compound, symmetry, theory, result, observed
hcp Hf, P63/mmc, optB88-vdW, lattice constant a 3.181 Å; lattice constant c 5.034 Å, "a = 3.195, c = 5.051 Å"
Be, P63/mmc, BLYP, bulk modulus 121 GPa, bulk modulus 117 GPa (compressibility)
tetragonal scheelite BiVO4, I41/a, BEEF-vdW, theoretical band gap 2.26 eV, -
Bi2WO6, Pca21, PBEsol, formation energy -1.77 eV per atom, "formation enthalpy -1441 kJ/mol, or -1.659 eV/atom (oxide-melt solution calorimetry)"